Calculated properties

WPt (P4/mmm) / GGA-PBE / cell volume per atom 16 Å³ per atom
Cu5Pt (Pmmm) / GGA-PBE / cell volume per atom 13 Å³ per atom
AlScMgO4 (R3m), uniaxial strain ε = -1.6% along [11-20] / GGA-PBEsol / cell volume per atom 11 Å³ per atom
diamond (C) / r²SCAN / Hill-averaged Poisson ratio 0.071 / HV (empirical estimate) 82.73 GPa / longitudinal wave speed cL in a polycrystal 18.33 km s⁻¹ / polycrystalline transverse sound velocity 12.46 km s⁻¹ / Debye characteristic temperature from elastic data 2271 K; vs measured: Poisson's ratio 0.07 (diamond, CVD), Knoop hardness 7000 kgf/mm² (diamond, 298 K), longitudinal speed of sound 18000 m/s, or 18 km/s (diamond), transverse speed of sound 12300 m/s, or 12.3 km/s (diamond), Debye temperature 1860 K (diamond, approximate value)
Sn2Ni3Ag3 (R3m) / PET-OMat-S (machine-learned potential) / E_form 0.1 eV atom⁻¹
ordered Ge0.75Si0.25O2 (P2/m) / GW (G₀W₀@PBE) / computed band gap Eg 4.5 eV
AlGa3N4 (P3m1) / GGA-PBE / computed band gap Eg 2.1 eV; vs measured: Al0.25Ga0.75N (alloy): optical gap 4.2 eV (film, nanostructure, 10 K, approximate absorption edge, waveguide layer in GaN quantum dot heterostructure, photoluminescence excitation)
SnTiSrBaO6 (F-43m), -4.5% isotropic strain within the (001) plane / LDA / cell volume per atom 12 Å³ per atom
ordered In0.4Ga0.6P (I-4m2) / GFN1-xTB (tight binding) / cell volume per atom 24 Å³ per atom
tetragonal TiPbO3 (P4mm), +1.6% axial strain along [001] at fixed cross-section / GW (G₀W₀@PBE) / computed band gap Eg 3.4 eV
AlInAsSb (R3m), keeping the InGaAsSb lattice / GGA-PBEsol (remark: doubtful) / N(E) within ~0.2 eV of EF 0.041 states/eV per atom
SnPbGeTe4, 2D sheet / GGA-PBE / N(E) within ~0.2 eV of EF 0.522 states/eV per atom
ScMg4RbAs4 (P2/m), +1% isotropic strain within the (001) plane / GGA-PBE / computed band gap Eg 0.5 eV
ordered W0.5Mo0.5O3 (P21), -3% isotropic strain within the (001) plane / HSE06@PBE / computed Eg (direct) 3.240 eV
Mo3WSSe7, 2D sheet, +1% in-plane biaxial strain / GFN1-xTB (tight binding) / energy relative to the unstrained structure 2.012 meV atom⁻¹ / mean in-plane 2D stress (positive = tensile) 0.989 N/m
AgIn4AuSn4 (C2) / GGA-PBE / E_form 0.0 eV atom⁻¹
beta-SnF2 (P212121), -2% uniaxial strain along [100] / rev-vdW-DF2 / cell volume per atom 17 Å³ per atom; vs measured: unstrained SnF2 (P212121): volume 18.11 Å³/atom (diffraction)
cubic TiCaO3 (Pm-3m), initial space group: Pm-3m / rigid-ion Morse (force field) / cell volume per atom 11 Å³ per atom; vs measured: TiCaO3 (Pnma): volume 11.18 Å³/atom (diffraction)
CdCaF4 (R-3m), +1.5% isotropic strain within the (10-10) plane / GGA-PBE / cell volume per atom 14 Å³ per atom
La2MgTl (Fm-3m) / GGA-PBEsol / lowest zone-centre optic mode frequency (negative when imaginary) 77.95 cm⁻¹
ZrTe2 (P63/mmc) / rVV10 / E_form -0.7 eV atom⁻¹; vs measured: ZrTe2 (P-3m1): formation enthalpy -294.1 kJ/mol (powder, 298.15 K, fluorine combustion calorimetry)
V2TiWO8 (C2/m), uniaxial strain ε = +3% along [100] / GGA-PBEsol / N(E) within ~0.4 eV of EF 0.533 states/eV per atom / near-EF spin polarization 66.81 % / maximum site-projected spin moment 1.426 μ_B
Al7CuRu8 (I4/mmm), +1.5% isotropic strain within the (001) plane / r²SCAN / computed band gap Eg 0.0 eV
Hf3Sc2C4P (R3m) / MACE-MPA-0 (machine-learned potential) / stiffness matrix element C44 124.1 GPa
ordered K0.5Na0.5Cl (P-3m1), -0.75% isotropic strain within the (0001) plane / GGA-PBE / cell volume per atom 27 Å³ per atom
Sn3N4 (P31c) / PET-OMAD-S (machine-learned potential) / stiffness matrix element C44 46.01 GPa
BiSnBr (P3m1) / PBE+D3(BJ) / cell volume per atom 33 Å³ per atom
FeCoNi2 (Pmma) / EAM (force field) / Voigt–Reuss–Hill shear modulus 64.12 GPa / E_Hill 169.7 GPa / Hill-averaged Poisson ratio 0.323 / longitudinal wave speed cL in a polycrystal 5.329 km s⁻¹ / polycrystalline transverse sound velocity 2.724 km s⁻¹ / Debye characteristic temperature from elastic data 406.6 K
NiPdRu2Si8 (P2/m) / GGA-PBEsol / E_form -0.4 eV atom⁻¹
Zn17La2 (R-3m), uniaxial strain ε = +2.25% along [1-100] / LDA / computed band gap Eg 0.0 eV
SnGeSi2O8 (Pm) / SevenNet-l3i5+D3(BJ) (machine-learned potential) / cell volume per atom 9 Å³ per atom
HfGe2SiO8 (C2/m) / MACE-MPA-0 (machine-learned potential) / lowest zone-centre optic mode frequency (negative when imaginary) 96.99 cm⁻¹